First-principles data

formula  space group  system  theory  remark  V/N [Å3/atom]  expt.
CsCl-type ruthenium aluminide  -  -1.2% (001) biaxial strain  revTPSS  -  13.1  unstrained RuAl (Pm-3m): volume 13.39 Å³/atom (diffraction)
HfP4W2Zr  Pmm2  -2.25% (010) biaxial strain  GGA-PBE  -  15.9  -
strontium aluminum niobate  P4/mmm  ε_[100] = -0.75%, uniaxial  PET-OMAD-S (machine-learned potential)  -  11.9  -
CdSe4Y2  P-6m2  -  MACE-MPA-0+D3(BJ) (machine-learned potential)  -  32.3  -
cinnabar-type mercury telluride  -  +1% (0001) biaxial strain  SevenNet-0 (machine-learned potential)  -  33.5  unstrained HgTe (F-43m): volume 33.85 Å³/atom (diffraction)
As2GaSb  P3m1  -  LDA  -  27.4  -
lanthanum disilicate  P2_1/m  +1% (001) biaxial strain  GGA-PBEsol  -  14.8  unstrained La2Si2O7 (P-1): volume 13.17 Å³/atom (diffraction)
rutile (titanium dioxide)  -  -1% (001) biaxial strain  GFN1-xTB (tight binding)  -  9.1  unstrained TiO2 (P42/mnm): volume 10.41 Å³/atom (diffraction)
CSi3Sn2  P3m1  at a pressure of 8 GPa  MACE-MPA-0 (machine-learned potential)  -  17.2  -
ordered Ga0.5Al0.5N  Cm  -  MACE-MPA-0 (machine-learned potential)  -  11.2  -
ordered Mg0.75Zn0.25O  Imma  -  rigid-ion Morse (force field)  -  9.4  -
γ-iron  -  -  MACE-MPA-0 (machine-learned potential)  not the ground state  10.3  volume 11.58 Å³/atom (diffraction)
Cs2I3Rb  I4/mmm  ε_[001] = +1.5%, uniaxial  GGA-PBEsol  -  54.3  -
AuCo2In2Ni  P3m1  -  WC  -  14.6  -
Al5As6Ga  Pmm2  ε_[010] = +1%, uniaxial  PET-OMAD-S (machine-learned potential)  -  23.0  -
Ge2SbV  R3m  -  rev-vdW-DF2  -  19.9  -